1. HgPd$_{3}$ (Pm-3m): MACE-MPA-0 (machine-learned potential) volume 16.8 A^3/atom
2. Al$_{7}$Zn (R-3m): PET-MAD-S 1.6 (machine-learned potential) volume 15.7 A^3/atom
3. Zn$_{5}$Hg$_{2}$S$_{6}$Te (R3m), -1% equibiaxial strain in (0001): LDA volume 21.5 A^3/atom
4. ZnCa$_{4}$O$_{5}$ (I4/mmm), uniaxial strain ε = -0.8% along [001]: rigid-ion Morse (force field) volume 12.8 A^3/atom
5. PbSc$_{2}$SrO$_{6}$ (P4/mmm): PW91 volume 14.2 A^3/atom
6. ordered In$_{0.8}$Ga$_{0.2}$Sb (Imm2), uniaxial strain ε = -1.2% along [001]: PET-OMAD-S (machine-learned potential) volume 33.2 A^3/atom
7. PbOS (P4/nmm): LDA volume 16.6 A^3/atom
8. NbMg$_{14}$Ca (P-6m2): PET-OMAD-S (machine-learned potential) volume 22.5 A^3/atom
9. Al$_{3}$YLa$_{2}$O$_{9}$ (P4/mmm), -0.75% equibiaxial strain in (001): PBE volume 10.7 A^3/atom
10. Li4TeO5 (P-1): PBEsol volume 9.2 A^3/atom; vs lab value: volume = 9.12 Å³/atom (diffraction)
11. TaScC$_{2}$ (P6$_{3}$/mmc): PBE volume 11.8 A^3/atom
12. CdMg4S5 (R3m): MACE-MPA-0 (machine-learned potential) volume 23.8 A^3/atom
13. BP (P-6m2): LDA volume 15.4 A^3/atom; vs lab value: BP (F-43m): volume = 11.77 Å³/atom (diffraction)
14. delafossite CuAlO2 (R-3m): PBEsol volume 9.9 A^3/atom; vs lab value: volume = 10.04 Å³/atom (diffraction)
15. SnSiO4 (C2), -2.4% biaxial strain in the (010) plane: PBE volume 17.7 A^3/atom
16. beta-tin Si (I4$_{1}$/amd): PBE+D3(BJ) volume 14.6 A^3/atom; vs lab value: Si (Fd-3m): volume = 20.02 Å³/atom (298 K, diffraction)
17. cubic perovskite SnBaO$_{3}$, uniaxial strain ε = -1.5% along [110]: rigid-ion Morse (force field) volume 13.9 A^3/atom; vs lab value: unstrained SnBaO3 (Pm-3m): volume = 13.87 Å³/atom (diffraction)
18. AlGa2BN4 (Pm): PBE volume 9.9 A^3/atom
19. PdNiGe$_{2}$ (P2$_{1}$/m): PBE volume 15.2 A^3/atom
20. CoFeCs$_{2}$F$_{6}$ (P-3m1): PBE+U volume 19.2 A^3/atom
21. ordered GaP$_{0.875}$As$_{0.125}$ (R3): PBEsol volume 18.6 A^3/atom
22. Cu$_{6}$Pt (R-3m): EAM (force field) volume 12.1 A^3/atom
23. CoNi2Sn6 (I4/mmm), -2.4% biaxial strain in the (001) plane: LDA volume 18.7 A^3/atom
24. YPtSb (F-43m), +2% biaxial strain in the (001) plane: PBEsol volume 23.8 A^3/atom; vs lab value: unstrained YPtSb (F-43m): volume = 23.05 Å³/atom (diffraction)
25. ordered W$_{0.5}$Mo$_{0.5}$N (P3m1), -2% equibiaxial strain in (0001): PBE volume 9.9 A^3/atom
26. CaSrHf2O6 (P4/mmm): SevenNet-0 (machine-learned potential) volume 14.0 A^3/atom
27. ordered Cd$_{0.25}$Zn$_{0.75}$S (P-43m): PET-MAD-S 1.6 (machine-learned potential) volume 20.9 A^3/atom
28. RuFe (Pm-3m): PBEsol volume 12.4 A^3/atom
29. ordered Hg$_{0.5}$Zn$_{0.5}$O (P3m1): PBE volume 15.0 A^3/atom
30. ordered Hf$_{0.25}$Zr$_{0.75}$O$_{2}$ (P-4m2): PET-MAD-S 1.6 (machine-learned potential) volume 11.3 A^3/atom
31. MoTaS$_{2}$Te$_{2}$ (P-6m2): rev-vdW-DF2 volume 21.5 A^3/atom
32. Tl$_{6}$ClBr$_{5}$ (C2/m): r²SCAN volume 31.3 A^3/atom